DFT results

IrRu (space group R-3m), (11-20) slab, 6.7 Å thick layer
functional: DFT-PBEsol
E_vac − EF: 4.57 eV

NiCoGeSi (space group Pmn21), (0 1 0) slab, 10.5 Å thick layer
functional: DFT-PBEsol
E_vac − EF: 4.79 eV

FeSi-type BeAu, (0 0 1) slab, 9.3 Å thick layer
functional: DFT-PBE
E_vac − EF: 4.22 eV

Th3Ge2 (space group P4/mbm), (101) surface, 7.3 Å film
functional: DFT-r2SCAN
E_vac − EF: 3.23 eV

LaNi2Si (space group R-3m), (11-20) surface, 6.0 Å film
functional: DFT-PBE
E_vac − EF: 3.58 eV

Fe3Ge2 (space group P-6m2), (11-20) slab, 5.9 Å thick layer
functional: DFT-PBEsol
E_vac − EF: 4.79 eV

WGeSi, (110) film, thickness of about 14 Å, with substitution of the outermost Ge by Pt
functional: DFT-PBE
E_vac − EF: 4.97 eV

Al5Ni2 (space group R-3m), (11-20) slab, 4.2 Å thick layer
functional: DFT (LDA)
E_vac − EF: 4.62 eV

beta-tungsten monoboride, (0 0 1) slab, 6.2 Å thick layer
functional: DFT-r2SCAN
E_vac − EF: 4.46 eV

IrMo (space group R-3m), (10-10) slab, 3.9 Å thick layer
functional: r2SCAN+rVV10
E_vac − EF: 4.80 eV

Sn2SSe (space group R-3m), (11-20) slab, 10.5 Å thick layer
functional: DFT (LDA)
E_vac − EF: 4.50 eV

TiTaGe2Si2 (space group F222), (110) surface, 4.2 Å film
functional: DFT-r2SCAN
E_vac − EF: 4.48 eV

Pd (space group Fm-3m), (110) surface, 9.6 Å film
functional: DFT (LDA)
E_vac − EF: 5.21 eV
expt.: work function 5.2 eV (single crystal, (110) face, photoemission)

Zr2N (space group P42/mnm), (1 0 0) slab, 8.1 Å thick layer
functional: DFT-r2SCAN
E_vac − EF: 3.33 eV

ZrTiC2 (space group P4/mmm), (1 1 0) slab, 15.9 Å thick layer
functional: DFT-PBE
E_vac − EF: 4.08 eV

Au3In (space group Pmmn), (100) surface, 4.7 Å film
functional: DFT-PBE
E_vac − EF: 4.75 eV

BaSn5, (11-20) film, about 8 Å thick, with Au for the outermost Sn
functional: DFT (LDA)
E_vac − EF: 4.07 eV

hcp cobalt (space group P63/mmc), (0001) slab, 18.1 Å thick layer
functional: DFT-r2SCAN
E_vac − EF: 4.99 eV
expt.: work function 5.1 eV (hcp, (0001) face, 300 K, photoemission)

Ni2CuI6 (space group C2/m), sheet, 1-layer
functional: WC
remark: not the ground state
E_vac − EF: 5.29 eV

Fe3PtNi2 (space group Cmmm), (100) surface, 7.3 Å film
functional: DFT-PBE
E_vac − EF: 4.68 eV

hcp Ag (space group P63/mmc), (0001) surface, 14.4 Å film
functional: PW91
E_vac − EF: 4.38 eV
expt.: Ag (Fm-3m): work function 4.7 eV (clean surface)

Ta2NbCN2 (space group Amm2), (010) surface, 9.1 Å film
functional: DFT (LDA)
E_vac − EF: 4.72 eV

TiS (space group P63/mmc), (10-10) surface, 13.8 Å film
functional: DFT (LDA)
E_vac − EF: 4.26 eV

NbW2S3Se3, sheet
functional: r2SCAN+SOC
E_vac − EF: 5.59 eV